Computed values

formula & space group & system & theory & remark & result & expt. \\
\hline
orthorhombic Y2PdAuAl4 & Amm2, orthorhombic & neutral yttrium-on-aluminum antisite (YAl) (5-fold site), 32-site supercell & DFT-PBEsol & - & density of states within about 0.4 eV of the Fermi level 0.383 states/eV per atom & - \\
monoclinic In3GaSb4 & C2, monoclinic & neutral indium vacancy (VIn) (site 2 of 2), 24-site supercell & DFT-HSE06 & - & density of states within about 0.4 eV of the Fermi level 0.370 states/eV per atom & - \\
cubic MgScCu4 & F-43m, cubic & silver-on-magnesium substitution (AgMg), 25% Ag substitution & AM05 & - & density of states within about 0.4 eV of the Fermi level 0.515 states/eV per atom & - \\
Zr4ZnO2 & P21/m & - & r2SCAN+D3(BJ)-ATM & - & density of states within about 0.4 eV of the Fermi level 0.461 states/eV per atom & - \\
orthorhombic HfTi2NbN4 & Cmmm, orthorhombic & - & DFT-r2SCAN & - & density of states within about 0.4 eV of the Fermi level 0.409 states/eV per atom & - \\
CuGeAsSe & R3m & neutral Cu-on-As antisite, 28-atom cell & DFT-PBEsol & - & density of states within about 0.4 eV of the Fermi level 0.251 states/eV per atom & - \\
trigonal InAl5N5As & P3m1, trigonal & sulfur-on-nitrogen substitution (SN) (site 1 of 5), 1 in every 15 substituted & HISS & - & density of states within about 0.4 eV of the Fermi level 0.077 states/eV per atom & - \\
tetragonal Ti2AlSn & P4/mmm, tetragonal & neutral carbon in an interstitial position (C_i), 32-site supercell & DFT-PBEsol & - & density of states within about 0.4 eV of the Fermi level 0.741 states/eV per atom & - \\
ErH3 & P-3c1 & - & MS-B86bl & - & density of states within about 0.4 eV of the Fermi level 0.800 states/eV per atom; spin polarisation near the Fermi level -97.53 %; largest spin moment on one atom 2.855 μB & - \\
tetragonal Hf4SiP & P4/mcc, tetragonal & - & DFT-r2SCAN & - & density of states within about 0.4 eV of the Fermi level 0.359 states/eV per atom & - \\
monoclinic ZrTaSn2Se8 & P2/m, monoclinic & neutral interstitial zirconium (Zr_i), 36-site supercell & rev-vdW-DF2 & - & density of states within about 0.4 eV of the Fermi level 0.324 states/eV per atom & - \\
rhombohedral In3Bi3Se8 & R-3m, rhombohedral & lead-on-bismuth substitution (PbBi), 1 in every 6 substituted & DFT-r2SCAN & - & density of states within about 0.4 eV of the Fermi level 0.198 states/eV per atom & - \\
orthorhombic ZrVCo & Imma, orthorhombic & - & MS2 & - & density of states within about 0.4 eV of the Fermi level 1.007 states/eV per atom & - \\
tetragonal In5Se8 & I-4m2, tetragonal & - & DFT-PBEsol & - & density of states within about 0.4 eV of the Fermi level 0.527 states/eV per atom & - \\
cubic Mn11Si5 & Pm-3m, cubic & aluminum-on-silicon substitution (AlSi) (site 1 of 3), 1 in every 10 substituted & DFT-r2SCAN & doubtful & density of states within about 0.4 eV of the Fermi level 0.563 states/eV per atom; spin polarisation near the Fermi level 94.66 %; net spin moment of the cell 1.001 μB; largest spin moment on one atom 3.155 μB & - \\
MgTi5Ni6 & C2/m & Hf substituting for Ti (site 2 of 3), 1 in 10 & BEEF-vdW & - & density of states within about 0.4 eV of the Fermi level 1.044 states/eV per atom & - \\
triclinic Cu3Nb2O8 & P-1, triclinic & - & vdW-DF2 & not the ground state & density of states within about 0.4 eV of the Fermi level 0.343 states/eV per atom; spin polarisation near the Fermi level -15.49 %; largest spin moment on one atom 0.522 μB & ordered moment 0.89 μB (triclinic, polar helicoidal magnetic phase, powder, for Cu, 1.6 K) \\
tetragonal Fe2RhPd9 & P4/mmm, tetragonal & neutral palladium-on-rhodium antisite (PdRh), 48-site supercell & DFT-r2SCAN & - & density of states within about 0.4 eV of the Fermi level 0.868 states/eV per atom; spin polarisation near the Fermi level -44.78 %; net spin moment of the cell 43.49 μB; largest spin moment on one atom 3.594 μB & - \\
trigonal Nb3MoAl2C2 & P3m1, trigonal & - & N12 & - & density of states within about 0.4 eV of the Fermi level 0.399 states/eV per atom & - \\
triclinic Ca3Ag4Al7 & P-1, triclinic & neutral silver-on-aluminum antisite (AgAl) (6-fold site), 28-site supercell & DFT-HSE06 & - & density of states within about 0.4 eV of the Fermi level 0.290 states/eV per atom & - \\
Rh3Pd & P4/mmm & Ir substituting for Rh (next to 12 Rh), 1 in 24 & DFT-r2SCAN & - & density of states within about 0.4 eV of the Fermi level 1.395 states/eV per atom & - \\
monoclinic LuMn4Al8 & C2/m, monoclinic & tin-on-aluminum substitution (SnAl) (14-fold site), 1 in every 16 substituted & r2SCAN+rVV10 & - & density of states within about 0.4 eV of the Fermi level 0.549 states/eV per atom & - \\
monoclinic ZrNbSe2Te2 & P2/m, monoclinic & antimony-on-tellurium substitution (SbTe), 1 in every 8 substituted & rVV10 & - & density of states within about 0.4 eV of the Fermi level 0.576 states/eV per atom & - \\
ZrVCu2Ge4 & P4mm & - & r2SCAN+SOC & - & density of states within about 0.4 eV of the Fermi level 0.303 states/eV per atom & - \\
tetragonal Co2ZrSi2 & I4/mmm, tetragonal & iridium-on-cobalt substitution (IrCo), 10% Ir substitution & r2SCAN+rVV10 & - & density of states within about 0.4 eV of the Fermi level 0.470 states/eV per atom & - \\
orthorhombic UWB4 & Cmmm, orthorhombic & - & HISS & - & density of states within about 0.4 eV of the Fermi level 0.198 states/eV per atom; spin polarisation near the Fermi level -7.28 %; largest spin moment on one atom 1.665 μB & - \\
monoclinic ScNiGa4 & P21/m, monoclinic & - & DFT-HSE06 & - & density of states within about 0.4 eV of the Fermi level 0.226 states/eV per atom & - \\
Pd2Au & I4/mmm & - & rev-vdW-DF2 & - & density of states within about 0.4 eV of the Fermi level 1.264 states/eV per atom & - \\
rhombohedral Ti3ZnC & R-3m, rhombohedral & - & SG4 & - & density of states within about 0.4 eV of the Fermi level 0.610 states/eV per atom & - \\
tetragonal YAgIn5 & P4/mmm, tetragonal & aluminum-on-indium substitution (AlIn) (12-fold site), 10% Al substitution & LDA (VWN) & - & density of states within about 0.4 eV of the Fermi level 0.418 states/eV per atom & - \\
trigonal Au3Cu5Sn8 & P3m1, trigonal & neutral copper vacancy (VCu) (site 4 of 5), 48-site supercell & DFT-HSE06 & - & density of states within about 0.4 eV of the Fermi level 0.301 states/eV per atom & - \\
hexagonal Nb3AsTe3 & P63/m, hexagonal & germanium-on-arsenic substitution (GeAs), 1 in every 6 substituted & DFT-r2SCAN & - & density of states within about 0.4 eV of the Fermi level 0.410 states/eV per atom & - \\